First-principles data

According to r2SCAN+U, LiGeBO4 (space group I-4) has a formation energy of -2.34 eV per atom.
At the r²SCAN level, lithium nickel fluorosulfate (LiNi(SO₄)F) (space group P1̄) shows a formation energy of -1.85 eV per atom.
At the r2SCAN+rVV10 level, Mg2(OH)4·7H2O (space group P2) shows a formation energy of -1.31 eV per atom.
According to r²SCAN, KVCl₃ (space group P6₃/mmc) has a formation energy of -1.95 eV per atom. Experiment gives KVCl3 (phase not stated) a formation enthalpy of -235.1 kcal/mol, or -2.039 eV/atom.
At the r2SCAN+rVV10 level, potassium acid sulfate (KHSO₄) (space group P2₁/c) shows a formation energy of -1.70 eV per atom. In experiments on KHSO4 (Pbca), the formation enthalpy is -277.1 kcal/mol.
According to r²SCAN, Eu2Ti2O7 (space group C2/m) has a formation energy of -3.26 eV per atom. Experimentally, Eu2Ti2O7 (Fd-3m) has a formation enthalpy of -3647 kJ/mol (powder, 298.15 K, oxide melt solution calorimetry).
According to r2SCAN+D4, 3R-NbSe2 (space group R3m) has a formation energy of -1.01 eV per atom.
According to r²SCAN, NbMoN (space group P4/nmm) has a formation energy of -0.90 eV per atom.
At the r²SCAN level, potassium dititanate (K₂Ti₂O₅) (space group P4/nmm) shows a formation energy of -2.86 eV per atom.
At the PBE level, Cu2BeSiS4 (space group Pmn21) shows a formation energy of -0.60 eV per atom.
According to PBE, MnRhSb (space group P4/nmm) has a formation energy of -0.19 eV per atom.
According to r²SCAN, LiCd (space group P6₃/mmc) has a formation energy of -0.16 eV per atom.
According to PBE, UMg₂Au₂ (space group I4/mmm) has a formation energy of -0.23 eV per atom.
At the r²SCAN level, LiMnGe₂O₆ (space group C2/c) shows a formation energy of -1.96 eV per atom.
At the r²SCAN level, Sr₃Fe₂O₇ (space group Cmcm) shows a formation energy of -2.43 eV per atom.
At the r2SCAN+D4 level, NbTeSe (space group P6₃mc) shows a formation energy of -0.78 eV per atom.
At the r²SCAN level, Cs₃PO₃S (space group Pnma) shows a formation energy of -2.10 eV per atom.
At the optB86b-vdW level, Na₂SiBr₆ (space group Fm3̄m) shows a formation energy of -0.97 eV per atom.
According to r2SCAN+rVV10, LaC₉ (space group P3̄m1) has a formation energy of -0.10 eV per atom.
At the r²SCAN level, Hf5Sn3 (space group P63/mcm) shows a formation energy of -0.43 eV per atom.
According to r²SCAN, K₂AgAu (space group Cmcm) has a formation energy of -0.18 eV per atom.
According to r²SCAN, Ba₃MnS₅ (space group P6₃/m) has a formation energy of -1.85 eV per atom.
At the r²SCAN level, cesium azide (CsN₃) (space group C2/m) shows a formation energy of -0.18 eV per atom. Measurements on CsN3 (I4/mcm) find a formation enthalpy of -9.92 kJ/mol.
According to r²SCAN, beta-tungsten monoboride (space group Cmcm) has a formation energy of -0.36 eV per atom. When WB (α, tetragonal Bg α-MoB-type, I41/amd) is measured, the formation enthalpy is -63 kJ/mol, or -0.326 eV/atom (298 K).
At the r²SCAN level, Li₂NiGe (space group R3̄m) shows a formation energy of -0.37 eV per atom.
According to r2SCAN+rVV10, (C3H7ON)(CH4ON2)3 (space group P-1) has a formation energy of -0.49 eV per atom.
According to r²SCAN, HfGeTe (space group P4/nmm) has a formation energy of -0.76 eV per atom.
At the r2SCAN+rVV10 level, inverse Heusler Mn2CoSi (space group F-43m) shows a formation energy of -0.34 eV per atom.
At the r2SCAN+rVV10 level, CsNaAu₂S₂ (space group Cm) shows a formation energy of -0.76 eV per atom.
At the r²SCAN level, Rb2TcOF4 (space group Cmcm) shows a formation energy of -2.61 eV per atom.
According to r²SCAN, LiBe₂(BO₃)F₂ (space group P2₁) has a formation energy of -2.99 eV per atom.
At the r²SCAN level, LiBe₄PSe₃ (space group P3m1) shows a formation energy of -0.69 eV per atom.